hafnium palladium bismuth antimonide Hf3Pd3BiSb2 (space group P-62m); PBEsol; ΔHf -0.49 eV per atom
calcium nickel oxide Ca4NiO6 (space group R-3c), scandium substituting for calcium (Sc(Ca)) (8-fold site), x_Sc = 6.25%; PBEsol; net spin magnetic moment per cell 1 μB; maximum local spin moment 0.323 μB
BaRhB (space group P4/nmm), Cu substituting for Rh, 1 in 8; r2SCAN+SOC; N(E) within ~0.4 eV of EF 0.618 states/eV per atom
AgCuGa2Se2Te2 (space group C2), I substituting for Te, 1 in 10; r2SCAN+D3(BJ)-ATM (remark: doubtful); ΔE_sub 0.75 eV
Hg2GeSe4 (space group I-4), gallium substituting for mercury (Ga(Hg)) (site 2 of 2), on 1 of 10 sublattice sites; r2SCAN; ΔE_sub -0.18 eV
NbO-type MoN; r2SCAN+rVV10; N(E) within ~0.4 eV of EF 0.348 states/eV per atom
PtS2Cl2 (space group C2/m); SevenNet-l3i5+D3(BJ) (machine-learned potential) (remark: doubtful: it relaxed to a cell whose proportions differ from the given one's by over 8%); polycrystalline shear modulus in the Voigt-Reuss-Hill approximation 15.61 GPa; E_Hill 40.35 GPa; ν_VRH 0.292
Y-Au-Ag-Al compound YAuAgAl (space group F-43m); PET-OMAD-S (machine-learned potential); minimum optical phonon frequency ω_min at the Γ point (imaginary modes negative) 75.81 1/cm
Nb2C (space group P-3m1), Mg substituting for Nb, 1 in 18; HSE06; ΔE_sub 2.19 eV
calcium copper silicide CaCu2Si (space group R-3m), (11-20) surface, 4.1 Å thick film; LDA; WF 4.03 eV
yttrium cobalt telluride Y7Co2Te2 (space group Imm2), sulfur substituting for tellurium (S(Te)) (8-fold site), on 1 of 6 sublattice sites; r2SCAN; cell parameter a 3.856 Å; lattice parameter b 15.56 Å; cell parameter along the c axis 9.481 Å; average bond length at the dopant site (8 nearest neighbors) 3.073 Å; change in cell volume per atom -1.802 %
CaPd4Ga6 (space group P-6m2); PET-OMat-S (machine-learned potential); bulk modulus B 94 GPa
A15 V3Al; HSE06; N(E) within ~0.4 eV of EF 1.142 states/eV per atom
Cd3Zn2S2Te3 (space group Cm), neutral sulfur vacancy (V(S)) (next to 3 Cd and 1 Zn), 30 atoms per supercell, pure elements as reference; mBEEF (remark: doubtful: it includes the strain energy of another functional's geometry); energy of formation 3.05 eV
Cd5Sn3Se8 (space group R-3m); r2SCAN; N(E) within ~0.4 eV of EF 0.141 states/eV per atom
Y-Pt-Ni compound YPtNi (space group P-62m), (10-10) surface, 17.6 Å thick film; HSE06 (remark: doubtful: it includes the strain energy of another functional's geometry); E_surf 1.63 J m-2
Ba2Ag2Cu2SeS3 (space group Cm); r2SCAN+SOC (remark: doubtful: the cell and its end members may not have kept one structure); energy relative to the composition-weighted average of BaAgCuSe2 and BaAgCuS2 in their Cmme forms 0.893 meV atom⁻¹
Rh-In-Bi compound RhInBi (space group F-43m); MACE-MPA-0 (machine-learned potential); minimum optical phonon frequency ω_min at the Γ point (imaginary modes negative) 97.49 1/cm
calcium magnesium oxide Ca3MgO4 (space group Pmmm), neutral magnesium vacancy (V(Mg)), 32 atoms per supercell, pure elements as reference; PBEsol; energy of formation 7.35 eV
francium thorium iodide Fr2ThI6 (space group P-3m1), (0001) surface, 13.7 Å thick film; PBEsol; IP 5.85 eV
scandium palladium germanide ScPd7Ge2, (100)-oriented film, ≈8-Å-thick layer with the outermost Pd substituted by Ni, indices in the ordered crystal's lattice basis; BEEF-vdW (remark: doubtful: the cells may differ in a second way, such as a distortion that only some of them made, so their differences needn't come from the stated change); WF 4.48 eV
Cs2TlH3F6 (space group C2/m); optPBE-vdW (remark: doubtful: it includes the strain energy of another functional's geometry); ΔHf -2.16 eV per atom
magnesium gallium arsenide MgGaAs (space group C2), (100) surface, 14.8 Å thick film; PBEsol; E_surf 0.55 J m-2
In4Ga2N5As (space group P1), neutral nitrogen vacancy (V(N)) (site 4 of 5), 24 atoms per supercell, pure elements as reference; MACE-MPA-0 (machine-learned potential); energy of formation 0.47 eV
SnGeSeTe (space group P3m1); HSE06; calculated widest gap in the density of states around EF 0.557 eV; calculated ε(lowest unoccupied) − ε(highest occupied) 0.557 eV
Mo-Co-Al compound Mo2CoAl9 (space group P1); HISS; N(E) within ~0.4 eV of EF 0.245 states/eV per atom
calcium mercury iodide Ca2HgI4 (space group R-3m), 2D slab, number of layers: 1; HISS+SOC; calculated minimum direct energy gap 4.306 eV; directionally averaged hole effective mass (harmonic mean) 2.373 mₑ
gold tin antimonide Au3SnSb2 (space group I4/mmm), (100) surface, 4.0 Å thick film; HISS (remark: doubtful: it includes the strain energy of another functional's geometry); E_surf 0.46 J m-2
Hf2Ti2S5Se3 (space group Pm), tellurium substituting for selenium (Te(Se)) (site 1 of 3), on 1 of 6 sublattice sites; HSE06+D3(BJ); calculated widest gap in the density of states around EF 0.351 eV; calculated ε(lowest unoccupied) − ε(highest occupied) 0.351 eV
Cr2O3, (010) film, about 8 Å thick, with Mn for the outermost Cr; r2SCAN; net magnetic moment μ 1.40 μB/atom
Ga2NP, (110) film, about 9 Å thick (on the ordered crystal's own axes), with As for the outermost P; HSE06; calculated energy gap 2.28 eV
cesium copper tin fluoride Cs2Cu3SnF12 (space group R-3m); SCAN0 (remark: not the ground state); calculated widest gap in the density of states around EF 6.434 eV; calculated ε(lowest unoccupied) − ε(highest occupied) 6.434 eV; maximum local spin moment 0.868 μB [observed: Cs2Cu3SnF12 (monoclinic low-temperature phase, P21/c): ordered moment 0.52 μB (for Cu, 10 K, neutron powder diffraction)]